CuHg3Se4 (space group I-42m) | r2SCAN meta-GGA | heat of formation: -0.21 eV atom⁻¹
BaTe2O6 (space group Cmcm) | r2SCAN+rVV10 | density: 6.23 g/cm^3 | signed distance to the hull of all other phases (positive above): -24 meV atom⁻¹ | energy of cohesion: 4.46 eV atom⁻¹
Sc5Ru3 (space group P63/mcm) | r2SCAN meta-GGA | density: 5.82 g/cm^3 | signed distance to the hull of all other phases (positive above): 93 meV atom⁻¹ | energy of cohesion: 5.33 eV atom⁻¹ | electronic DOS g(E_F): 0.67 per eV per atom
K2ZnSi2O6 (space group C2221) | r2SCAN, of the electrons alone, at long wavelengths | linear birefringence: 0.017 | RI: 1.598
YAsP4 (space group P21/m) | r2SCAN meta-GGA | shear modulus G: 44 GPa | Young's modulus E: 110 GPa
Dy3CS2 (space group C2/m), spin-orbit: if heavy | r2SCAN with the coupling to phonons | r2SCAN electronic specific heat coefficient γ, including any spin-orbit correction: 4.71 mJ/(mol K²)
Sm9Ga4 (space group I4/m) | r2SCAN meta-GGA | plasma frequency anisotropy ω_p,mid/ω_p,max along the principal axes: 1 | solar absorptance of a flat surface: 44 % | visible light transmittance of a film 10 nm thick: 23 % | plasmonic figure of merit −ε′/ε″ at 633 nm: 0.03 | reflectivity at 633 nm: 56 % | reflectance difference between polarizations at 633 nm: 2 points
Mg2HgS3 (space group Fdd2) | r2SCAN+rVV10 | magnetic moment per atom: 0.00 Bohr magnetons per atom
defect chalcopyrite zinc gallium sulfide, temperature: 300 | HSE06 hybrid DFT | HSE06 BTE lattice thermal conductivity κ_L in the best-conducting direction at 300 K: 18.94 W/m-K | average isotopically pure lattice thermal conductivity at 300 K (BTE, HSE06): 16.03 W/m-K | four-phonon scattering fraction for heat-carrying phonons at 300 K (BTE, HSE06): 8.1 % | phonon mean free path at 50% cumulative lattice thermal conductivity at 300 K (BTE, HSE06): 179.1 nm | lattice thermal conductivity along the a axis at 300 K from the Boltzmann transport equation with HSE06: 13.78 W/m-K | HSE06 phonon thermal conductivity in the b direction at 300 K from Boltzmann transport theory: 13.78 W/m-K
pyroxene-type BiGaO3(0 1 0) | r2SCAN meta-GGA | VBM depth below vacuum: 4.88 eV
MgCu2-type lanthanum dialuminide | r2SCAN+rVV10 | density: 4.80 g/cm^3 | signed distance to the hull of all other phases (positive above): -73 meV atom⁻¹ | energy of cohesion: 4.45 eV atom⁻¹ | electronic DOS g(E_F): 0.61 per eV per atom; vs experimental value: density 4.74 g/cm³ (X-ray density)
Li2CaUF8 (space group I-4) | r2SCAN+U (remark: the magnetic order is undecided) | magnetic moment per atom: 0.17 Bohr magnetons per atom
sulphotsumoite (Bi3Te2S) | r2SCAN+rVV10 | heat of formation: -0.23 eV atom⁻¹
Mg2Ge3O8 (space group P63mc), temperature: 300 | Boltzmann equation in r2SCAN | r2SCAN direction-averaged lattice thermal conductivity κ_L at 300 K: 13.49 W/m-K | lowest principal lattice thermal conductivity at 300 K from the phonon Boltzmann equation with r2SCAN force constants: 9.42 W/m-K | ratio of κ_L in the most conductive direction to that in the least conductive at 300 K (Boltzmann transport, r²SCAN): 1.65 | mean relative phonon linewidth at 300 K (r2SCAN): 1.3 % | wave-like tunneling fraction of the lattice thermal conductivity at 300 K from the Boltzmann transport equation with r2SCAN: 4.05 %
Sr2Rh3Zn(11-23) (space group R-3m) | r2SCAN meta-GGA | workfunction: 3.05 eV
RbSnS3 (space group P-1) | ensemble Monte Carlo (on r2SCAN's valleys corrected by HSE06) | longitudinal electron mobility (∥ E, Monte Carlo): 39 cm² V⁻¹ s⁻¹ | average electron energy at 100 kV/cm: 0.053 eV | electron v_avg from x = 0 to 50 nm under an applied field of 100 kV/cm: 0.34 10⁷ cm/s | electron drift velocity under an applied field of 100 kV/cm: 0.35 10⁷ cm/s
Fe2Co5Si (space group Pbam) | r2SCAN meta-GGA | heat of formation: -0.17 eV atom⁻¹
bismuth chromite (space group Pnma) | r2SCAN+U | V/N: 11.7 Å³/atom; vs experimental value: BiCrO3 (C2/c): volume 11.77 Å³/atom (50 K, diffraction)
BaLaMgRuO6 (space group I-4), (121) surface | r2SCAN meta-GGA | specific surface energy: 1.31 J/m²
CsAg(SeO4)2 (space group C2/m) | r2SCAN meta-GGA | V/N: 16.9 Å³/atom
LiCa3Ni(1 0 0) (space group Pnma), no spin | r2SCAN meta-GGA | specific surface energy: 0.41 J/m²
LaTe2 (space group Pma2), (001) surface | r2SCAN+rVV10 | specific surface energy: 0.54 J/m²
Ti4C3N (space group R-3m) | r2SCAN with the coupling to phonons | r2SCAN electronic specific heat coefficient γ, including any spin-orbit correction: 3.88 mJ/(mol K²)
WNi4 (space group I4/m) | r2SCAN meta-GGA | shear modulus G: 106 GPa | Young's modulus E: 279 GPa; vs experimental value: WNi4 (alloy, Fm-3m): Young's modulus 253 GPa (film, nanoindentation)